First-principles data

LDA run on AuBi2Sb [R-3m], (10-10) surface, 11.2 Å film finished: calculated band gap = 0.00 eV
optB88-vdW run on Ti3Se4 [No. 12], (010) face, 3.5 Å film finished: D(E) averaged from about 0.2 eV below to about 0.2 eV above EF = 0.985 states/eV per atom
MACE-MPA-0 (machine-learned potential) run on GaAlO3 [No. 161] finished: GH = 116.4 GPa, Young's modulus (Voigt–Reuss–Hill average) = 296.7 GPa, elastic constant C11 = 408.0 GPa, elastic constant C12 = 165.6 GPa, elastic constant C13 = 119.5 GPa, elastic constant C33 = 360.5 GPa
HSE06 run on YPd4Zn8 [No. 12], neutral Zn vacancy (V_Zn) (site 2 of 4), 26-atom cell finished: D(E) averaged from about 0.4 eV below to about 0.4 eV above EF = 0.366 states/eV per atom
r²SCAN run on Ti2Pd2AlSb [I-42d], Ag substituting for Pd, 1 in 8 finished: a-axis lattice constant = 6.095 Å, cell length c = 12.19 Å, mean distance between the dopant and its 8 nearest neighbours = 2.684 Å, atomic volume change ΔΩ/Ω0 = 0.933 %
LDA run on orthorhombic CuGeO3 [Pmma], Se substituting for Ge, 25% Se (remark: not the ground state; doubtful) finished: calculated largest gap near EF = 1.118 eV; vs lab value: undoped CuGeO3 (orthorhombic chain germanate, Pmma): band gap = 3.5 eV (optical absorption)
HSE06 run on BaBr2 [P31m], La substituting for Ba (site 1 of 2), 1 in 9 finished: calculated largest gap near EF = 4.656 eV, calculated E_LUMO − E_HOMO = 0.000 eV
PBEsol run on Ti3Mo3Al2 [No. 155], neutral C interstitial defect (C_i), 32-atom cell finished: D(E) averaged from about 0.4 eV below to about 0.4 eV above EF = 1.002 states/eV per atom
HSE06 run on ilmenite-type CaSnO3, (11-20) face, 8.3 Å film finished: average nearest-neighbor distance = 2.067 Å, distance between the top and bottom atomic planes of the slab = 7.344 Å, min. internuclear distance = 1.952 Å
HSE06 run on BaSrMg2Bi4 [No. 107], (100) face, 4.6 Å film finished: calculated direct band gap = 0.785 eV
HSE06 run on Cd3Hg3S5Te [No. 8] finished: calculated largest gap near EF = 1.038 eV, calculated E_LUMO − E_HOMO = 1.038 eV
PBEsol run on CoPt [R3m], (11-20) surface, 6.7 Å film finished: E_vac − EF = 4.93 eV
r²SCAN run on Ta4SnC2P, (11-20) thin film, about 8 Å thick (on the ordered crystal's own axes), with Si for the outermost Sn finished: D(E) averaged from about 0.2 eV below to about 0.2 eV above EF = 0.508 states/eV per atom
SCAN run on Mg2SeTe [R-3m], (11-20) surface, 10.0 Å film finished: E_vac − E_CBM = 3.98 eV
LDA run on SrGe2I5Br [No. 8] finished: direction-averaged hole mass mh (harmonic mean) = 1.061 mₑ
rVV10 run on ordered Bi2S0.5Te2.5 [No. 1], Ge replacing Bi (Ge_Bi) (site 4 of 4), 1 in 12 finished: a-axis lattice constant = 4.391 Å, lattice parameter b = 7.601 Å, cell length c = 10.51 Å, mean distance between the dopant and its 6 nearest neighbours = 3.097 Å, atomic volume change ΔΩ/Ω0 = -2.143 %
r²SCAN run on Ca2NiCuSn4 [Amm2], (010) surface, 4.4 Å film finished: average nearest-neighbor distance = 2.663 Å, distance between the top and bottom atomic planes of the slab = 3.105 Å, min. internuclear distance = 2.474 Å
HSE12 run on BaIr4Ge6 [I-42m], (001) surface, 13.4 Å film finished: D(E) averaged from about 0.2 eV below to about 0.2 eV above EF = 0.178 states/eV per atom
PBEsol run on AgMnSnSe4 [No. 74] finished: a-axis lattice constant = 7.502 Å, lattice parameter b = 7.798 Å, cell length c = 10.95 Å
LDA run on CaMnAsH [No. 129], (100) face, 3.8 Å film finished: D(E) averaged from about 0.2 eV below to about 0.2 eV above EF = 0.672 states/eV per atom, spin polarization near the Fermi level = -45.22 %, max. atomic spin moment ms = 3.397 Bohr magnetons
HISS run on MnO2 [I4/m], (110) surface, 20.6 Å film (remark: not the ground state) finished: calculated band gap = 2.39 eV; vs lab value: bulk MnO2 (α, I4/m): band gap = 1.3 eV
PBEsol run on TiPdSi [No. 189] finished: wavenumber of the lowest-lying optical phonon at the Brillouin zone centre (negative if imaginary) = 105.9 cm⁻¹
PBEsol run on SrLaCuTe3 [Cmcm] finished: calculated largest gap near EF = 0.749 eV, calculated E_LUMO − E_HOMO = 0.749 eV
TPSS run on rock-salt GaP finished: D(E) averaged from about 0.4 eV below to about 0.4 eV above EF = 0.448 states/eV per atom